Calculated properties

ScCoBC (Pmc2₁, no. 26) by hybrid DFT (HSE06) -> DOS near E_F (about ±0.4 eV) 0.349 states/eV per atom
TaMo₆Cr (C2/m, no. 12), C2/m order by r2SCAN+rVV10 -> DOS near E_F (about ±0.4 eV) 0.526 states/eV per atom
OsInO₄ (P2₁/c, no. 14) by vdW-DF-cx -> DOS near E_F (about ±0.4 eV) 0.627 states/eV per atom, spin polarization around the Fermi energy -2.30 %, maximum local spin moment 0.195 Bohr magnetons
YRu₄Sn₆ (I4̄2m, no. 121) by DFT (PBEsol) -> DOS near E_F (about ±0.4 eV) 0.580 states/eV per atom
Sc₈AsP₃S₄ (R3̄m, no. 166) by MS0 -> DOS near E_F (about ±0.4 eV) 0.351 states/eV per atom
Ir2CoPdSi2 (P3m1), -2% biaxial strain in the (0001) plane by DFT (r2SCAN) -> DOS near E_F (about ±0.4 eV) 0.500 states/eV per atom, spin polarization around the Fermi energy -28.50 %, maximum local spin moment 1.689 Bohr magnetons, E_strain 12.11 meV per atom, mean in-plane stress σ_∥ (positive = tensile) -7.092 GPa
Rh₆PdCu (C2, no. 5) by DFT (PBEsol) -> DOS near E_F (about ±0.4 eV) 1.353 states/eV per atom, energy relative to the C2/m ordering with 50% unlike pairs 0.056 meV per atom
Ir₂Ni (Cmmm, no. 65) by DFT (PBEsol) -> DOS near E_F (about ±0.4 eV) 1.378 states/eV per atom, spin polarization around the Fermi energy -1.49 %, maximum local spin moment 0.325 Bohr magnetons, ΔE relative to the I4/mmm configuration 39.63 meV per atom
FePdCu₂ (I4̄m2, no. 119), spins 120° spiral by DFT (LDA) -> DOS near E_F (about ±0.4 eV) 0.832 states/eV per atom, maximum local spin moment 2.770 Bohr magnetons, ΔE vs. the FM-start solution 73.07 meV per Fe atom
InBiSe₂ (C2/m, no. 12) by DFT (LDA) -> DOS near E_F (about ±0.4 eV) 0.082 states/eV per atom
UAu2 (Cmmm), +1% biaxial strain in the (001) plane by DFT (r2SCAN) -> DOS near E_F (about ±0.4 eV) 0.876 states/eV per atom, maximum local spin moment 2.666 Bohr magnetons, E_strain 3.235 meV per atom, mean in-plane stress σ_∥ (positive = tensile) 2.443 GPa [observed: unstrained UAu2 (P6/mmm): ordered moment = 1 μB (for U, 2 K, magnetometry and neutron diffraction)]
WHfS2Te2 (P-3m1), at 3 GPa by r2SCAN+D3(BJ) -> DOS near E_F (about ±0.4 eV) 0.428 states/eV per atom